Computed values

DFT (LDA) gives trisodium hexafluoroaluminate (Na$_{3}$AlF$_{6}$) in I4/mmm a volume of 13.5 Å³ per atom. When Na3AlF6 (P21/c) is measured, the volume is 11.75 Å³/atom (diffraction).